First-principles data

formula	symmetry	case	theory	mean atomic volume [Å³ per atom]	measured
Cs3As7	P2_1/m	-	DFT-PBEsol	37.8	Cs3As7 (Pbca): volume 36.98 Å³/atom (diffraction)
Mg2FeMoO6	P1	-	r2SCAN+U	10.6	-
VCoP	Pnma	no spin	DFT-r2SCAN	11.2	-
Li4U3Bi4	P-3m1	-	DFT-PBE	26.2	-
YMnV2O6	Pmc2_1	-	DFT-r2SCAN	10.5	-
Mn2FeO6	P2	-	r2SCAN+U	9.3	-
SmGa3Al	I-4m2	-	DFT-r2SCAN	19.4	-
KGaO2	Pna2_1	-	DFT-r2SCAN	15.3	KGaO2 (Pbca): volume 15.07 Å³/atom (diffraction)
KFeO2	Pbca	-	r2SCAN+U	15.6	volume 15.55 Å³/atom (diffraction)
FeF2	Imma	-	r2SCAN+U	18.6	FeF2 (P42/mnm): volume 12.17 Å³/atom (diffraction)
La2Th5O13	R-3m	-	DFT-r2SCAN	15.1	-
Mn2ScSbO6	R3	-	r2SCAN+rVV10	11.4	-